{"formula": "TlCrO3", "sg": "Pnma", "xc": "DFT-r2SCAN", "largest atom-resolved magnetic moment [μ_B]": 2.37, "saturation magnetization [T]": 0.00, "energy advantage of parallel spin alignment over the best alternative arrangement [meV per magnetic atom]": -30, "measured": "ordered moment = 2.46 μB (for Cr, at 1.5 K, by neutron diffraction, on a polycrystal)"}
{"formula": "Sr3Si2As4", "sg": "C2/c", "case": "carriers: electrons", "xc": "full matrix elements in PBEsol, on HSE06's bands", "μn computed using full matrix elements [cm² V⁻¹ s⁻¹]": 87}
{"formula": "sarcopside-type ferrous orthophosphate", "xc": "r²SCAN+U", "ΔEf [eV per atom]": -2.16}
{"formula": "NiIrSi", "sg": "Pnma", "xc": "DFT-r2SCAN", "shear modulus μ [GPa]": 78, "modulus of elasticity [GPa]": 212}
{"formula": "Zr3Pd4Bi4", "sg": "I-42m", "xc": "the RPA on the bulk modulus (on r²SCAN's orbitals)", "RPA bulk modulus [GPa]": 111.2}
{"formula": "MnGa", "sg": "I4_1/amd", "xc": "DFT-PBEsol", "bulk elastic modulus [GPa]": 128}
{"formula": "MgZnO2", "sg": "P3m1", "xc": "DFT-HSE06", "cell volume per atom [Å³ per atom]": 11.9}
{"formula": "rubidium difluorophosphate", "sg": "Pnma", "xc": "DFT-HSE06", "calculated smallest direct band-gap energy Eg,dir [eV]": 7.34}
{"formula": "(010) InAlN2 surface", "sg": "Pmc2_1", "xc": "DFT-r2SCAN", "valence band maximum below the vacuum level [eV]": 5.23}
{"formula": "DyRe2Fe10", "sg": "Immm", "xc": "DFT-r2SCAN", "cell volume per atom [Å³ per atom]": 13.4}
{"formula": "BaSrMgSi2O7", "sg": "P2_1", "xc": "diffusion Monte Carlo on cohesion (with LDA's fixed nodes, against r²SCAN)", "cohesive energy correction ΔE_coh from diffusion quantum Monte Carlo [eV per atom]": -0.01}
{"formula": "orthorhombic magnesium silicon nitride", "xc": "DFT-r2SCAN", "calculated energy band gap [eV]": 4.76, "measured": "band gap = 5.6 eV (wurtzite-type superstructure, orthorhombic, powder, X-ray absorption and emission spectroscopy)"}